Simulation summary

| crystal | space group | system | functional | remark | result | experiment |
|---|---|---|---|---|---|---|
| Hf₂BSe | R3m | keeping the Hf₂CSe lattice | AM05 | - | calculated band gap 0.00 eV | - |
| CrSBr | Pmmn | - | DFT-HSE06 | - | magnetic moment 1.00 μB per atom | saturation moment per atom = 0.9167 μB (orthorhombic layered van der Waals, single crystal, in a saturating field, magnetization) |
| HgCd₄SeTe₄ | I4̄ | - | PET-MAD-S 1.6 (machine-learned potential) | - | formation energy -0.54 eV per atom | - |
| Ba₄SbTe₂Cl | I4/mmm | keeping the Sr₄SbTe₂Cl lattice | HSE12s+SOC | - | calculated band gap 0.42 eV | - |
| FeCeGe₃ | I4mm | +2% [001] uniaxial strain, lateral dimensions fixed | rev-vdW-DF2 | doubtful: the average over energy may be far from the value at the Fermi level itself, and can even change the other way | density of states within about 0.2 eV of the Fermi level 1.736 states/eV per atom | - |
| BiGaO₄ | Cmmm | - | DFT-r2SCAN | - | lattice constant a 6.554 Å; lattice constant b 6.685 Å; lattice constant c 3.218 Å; density 8.072 g/cm³; mean distance to the nearest neighbour 2.000 Å | - |
| KB₂TaO₆ | R3̄ | - | SevenNet-l3i5 (machine-learned potential) | - | elastic constant C44 11.91 GPa; Poisson's ratio (Hill average) 0.224 | - |
| Nb₂Hf₂TiTaSi₄ | P2/m | - | DFT (LDA) | doubtful: it includes the strain energy of another functional's geometry | energy of mixing from TaTiNb4Si4 and TaTiHf4Si4 in the P4/m structure -10.77 meV/atom | - |
| SnHf₂ | Cmmm | - | RPA@r²SCAN | - | formation energy -0.33 eV per atom | - |
| W₃V₅ | Cmmm | - | PET-MAD-S 1.6 (machine-learned potential) | without LO-TO splitting | highest zone-center phonon 274 cm⁻¹ | - |
| Sn₂CaSrTeS₃ | Pm | - | DFT-PBEsol | doubtful: the cells may differ in a second way, such as a distortion that only some of them made, so their differences needn't come from the stated change | mean electronic relative permittivity 8.948 | - |
| ZnLiKS₂ | I4̄m2 | - | DFT-HSE06 | - | calculated smallest direct gap 3.750 eV | - |
| AgHg2GaS4 | I-42m | - | DFT-HSE06 | - | electron effective mass 0.12 electron masses | - |
| RhAlF₆ | R3̄ | - | DFT-PBEsol | - | electron effective mass 4.60 electron masses | - |
| HfSSe | P2₁/m | - | r²SCAN+rVV10 | - | formation energy -1.71 eV per atom | - |
| TiP-type zirconium monoarsenide | P6₃/mmc | - | rev-vdW-DF2 | - | volume 20.4 Å³ per atom | volume = 20.16 Å³/atom (diffraction) |
| PbSrNa₂Cl₆ | R3 | - | MACE-MPA-0 (machine-learned potential) | - | elastic constant C44 10.09 GPa; Poisson's ratio (Hill average) 0.311; longitudinal speed of sound in a polycrystal 3.204 km/s; transverse speed of sound in a polycrystal 1.677 km/s; elastic Debye temperature 179.9 K | - |
| Ti6N2O | P-31m | - | rMS-RPBEl | - | formation energy -1.40 eV per atom | - |
| MgInAlO4 | Imma | - | r²SCAN+D3(BJ) | - | lowest optical phonon at the zone centre (negative if imaginary) 109.2 cm⁻¹; mean electronic relative permittivity 3.316; long-wavelength refractive index (mean over directions) 1.821 | - |
| Na4H4TeSSe2 | Cm | - | r²SCAN+D3(BJ)-ATM+SOC | - | volume 19.6 Å³ per atom | - |
| Se₂S | C2 | +1% equibiaxial strain in (010) | r²SCAN+D3(BJ) | doubtful: it relaxed to a cell whose proportions differ from the given one's by over 8% | energy relative to the unstrained cell 0.983 meV/atom; mean in-plane stress, positive in tension 0.591 GPa | - |
| Ag3Au2Zn | P4/mmm | - | DFT-PBEsol | - | density of states within about 0.2 eV of the Fermi level 0.265 states/eV per atom; Drude plasma energy (mean over directions) 8.097 eV; Drude plasma energy (in the basal plane) 8.177 eV; Drude plasma energy (along c) 7.935 eV; resistivity times mean free path, ρλ (mean over directions) 9.272 10⁻¹⁶ Ω m²; resistivity times mean free path, ρλ (in the basal plane) 9.047 10⁻¹⁶ Ω m² | - |
| SbTe3Se2 | Pm | - | DFT (LDA) | - | formation energy -0.05 eV per atom | - |
| Cu3AsSe4 | I-42m | +0.8% uniaxial strain along [001] | HISS | doubtful | calculated smallest direct gap 0.968 eV | unstrained Cu3AsSe4 (I-42m): band gap = 0.88 eV (298 K) |
| MoZrN | P4/nmm | - | WC | - | density of states within about 0.2 eV of the Fermi level 0.429 states/eV per atom | - |
| ZrTi2Ru | P4mm | - | DFT-r2SCAN | - | volume 17.3 Å³ per atom | - |
| KRb3Pt2H4 | P-4m2 | -2.4% uniaxial strain along [100], other dimensions held | WC | - | energy relative to the unstrained cell 1.712 meV/atom; uniaxial stress, positive in tension -0.940 GPa | - |
| GaPdO₂ | R3̄m | - | optB88-vdW | - | volume 11.8 Å³ per atom | - |
| Ni₂HfSi₂ | I4/mmm | under 15 GPa pressure | DFT-r2SCAN | - | calculated band gap 0.00 eV | - |
| Fe₃Mn₂ | Fmmm | under 3 GPa pressure | DFT-PBEsol | without LO-TO splitting | highest zone-center phonon 327 cm⁻¹ | - |
| Zn₂Cd₃Se₄Te | Cm | - | MACE-MPA-0 (machine-learned potential) | - | shear modulus (Hill average) 16.62 GPa; Young's modulus (Hill average) 44.24 GPa; highest zone-centre vibration of the computed cell 198.6 cm⁻¹; Poisson's ratio (Hill average) 0.331; longitudinal speed of sound in a polycrystal 3.529 km/s; transverse speed of sound in a polycrystal 1.772 km/s | - |
| L12 TaRh3 | Pm-3m | +1.2% uniaxial strain along [001] | HISS+SOC | - | volume 14.2 Å³ per atom | unstrained TaRh3 (Pm-3m): volume = 14.38 Å³/atom (diffraction) |